| compound | space group | system | method | remark | result | experimental value |
|---|---|---|---|---|---|---|
| Sc2Cr2CSi2 | C2/m | - | PBEsol+DMFT | - | max. long-lived d moment (PM state) 0.175 μ_B; largest instantaneous d-electron local moment 1.913 μ_B; mass enhancement factor 1.183 | - |
| Hg6ZnCd5Se4Te8 | Fmm2 | +2.4% shear strain between [100] and [010] | PET-OMAD-S+D3(BJ) (machine-learned potential) | - | elastic strain energy 0.385 meV per atom; shear stress 0.167 GPa | - |
| C7H5NS5 | P-1 | -1% uniaxial strain along [100] | rVV10 | - | theoretical smallest direct gap 1.094 eV | - |
| MgAg2TeSe4 | Cmmm | - | r2SCAN meta-GGA | - | average DOS within approximately ±0.4 eV of the Fermi level 0.505 states/eV per atom; total energy with respect to the Imma configuration with 46% unlike-atom pairs 126.7 meV per atom | - |
| Ga4TeSeS2 | P1 | - | rev-vdW-DF2 | - | formation energy per atom -0.6 eV/atom | - |
| BaCaN4 | C2 | - | HSE06 hybrid DFT | - | average DOS within approximately ±0.2 eV of the Fermi level 0.325 states/eV per atom | - |
| rock-salt ytterbium monoarsenide | - | - | MACE-MPA-0 (machine-learned potential) | - | average volume per atom 27 Å³/atom | volume 23.12 Å³/atom (diffraction) |
| V2MoCrN4 | P-6m2 | - | RPA@r2SCAN | - | formation energy per atom -0.8 eV/atom | - |
| HfSeTe | I212121 | - | PET-OMat-S (machine-learned potential) | - | average volume per atom 39 Å³/atom | - |
| Mn3Fe2Co2 | Fmmm | at 1.5 GPa | DFT (PBEsol) | - | average DOS within approximately ±0.2 eV of the Fermi level 1.600 states/eV per atom; spin polarization near the Fermi level 8.12 %; largest on-site spin moment 2.230 μ_B | - |
| Co2Pd3Ni3 | Pm | - | PET-OMat-S (machine-learned potential) | - | average volume per atom 13 Å³/atom | - |
| rhombohedral perovskite potassium metaniobate | - | +2.25% shear strain between [11-20] and [1-100] | optPBE-vdW | - | elastic strain energy 1.435 meV per atom; shear stress 1.564 GPa | - |
| Ti2TaMoCu2 | P4mm | - | r2SCAN meta-GGA | - | formation energy per atom -0.2 eV/atom | - |
| Hf5Zn3 | P4/mmm | -3% biaxial strain in the (001) plane, other dimensions held | r2SCAN meta-GGA | doubtful: the k-mesh, or the interpolation on it, may be too coarse | average DOS within approximately ±0.2 eV of the Fermi level 0.547 states/eV per atom | - |
| NiZnC4N4 | P42/mcm | at 3 GPa | PBEsol+DMFT | - | max. long-lived d moment (PM state) 0.050 μ_B; largest instantaneous d-electron local moment 0.916 μ_B | - |
| Sr2TeSeV4O16 | C2/m | at 3 GPa | SevenNet-0 (machine-learned potential) | - | average volume per atom 15 Å³/atom | - |
| As5P3 | P1 | P1 order with 42% unlike pairs | Hartree-Fock | doubtful: it includes the strain energy of another functional's geometry | total energy with respect to the P1 configuration with 75% unlike-atom pairs -13.80 meV per atom | - |
| BaMoPO6 | P312 | - | r2SCAN meta-GGA | - | largest on-site spin moment 0.836 μ_B | - |
| β-magnesium molybdate | C2/m | +4.5% uniaxial strain along [100] | r2SCAN meta-GGA | - | elastic strain energy 8.848 meV per atom; tension-positive uniaxial stress 4.914 GPa | - |
| SrPdAgAsSb | P4/nmm | - | vdW-DF | doubtful: it includes the strain energy of another functional's geometry | formation energy per atom -0.5 eV/atom | - |
| AuBi3O6 | P2/m | - | DFT (PBEsol) | - | formation energy per atom -1.0 eV/atom | - |
| Au7Ni2 | P-31m | - | HSE06 hybrid DFT | - | average DOS within approximately ±0.2 eV of the Fermi level 0.384 states/eV per atom | - |
| InSc2CSn | P4/mmm | on the lattice of AgSc2CSn | DFT (PBEsol) | - | R at 589 nm 51.45 %; refractive index at 589 nm 3.209; extinction coefficient at 589 nm 2.953; refractive index at 193 nm 1.106; extinction coefficient at 193 nm 1.922 | - |
| Ti2NbMoSi4 | Pmmm | - | r2SCAN meta-GGA | - | formation energy per atom -0.4 eV/atom | - |
| Cu2CdIn2Se5 | Cm | +0.8% biaxial strain in the (001) plane | PBE0 | - | theoretical smallest direct gap 1.238 eV | - |
| C6H18N8O6S2 | P-1 | -1.2% biaxial strain in the (001) plane | HSEsol | - | theoretical E_gap 4.2 eV | - |
| IrPtNi3Al5 | P4mm | - | MACE-MPA-0 (machine-learned potential) | - | average volume per atom 13 Å³/atom | - |
| TaMoN | P4/nmm | - | DFT (PBEsol) | - | average DOS within approximately ±0.2 eV of the Fermi level 0.265 states/eV per atom | - |
| uranous-uranic oxide | P-31m | - | DFT (PBEsol) | - | magnetic moment per atom 0.2 Bohr magnetons per atom | - |
| Cs2NaMnH6 | P-3m1 | -1.5% biaxial strain in the (0001) plane | mBJ | - | largest on-site spin moment 1.841 μ_B | - |
| WMo2TiSe8 | P3m1 | +1.2% uniaxial strain along [11-20] | BEEF-vdW | - | average volume per atom 23 Å³/atom | - |
| Al7NSb6 | I-4m2 | - | HSE06 hybrid DFT | - | theoretical smallest direct gap 1.024 eV | - |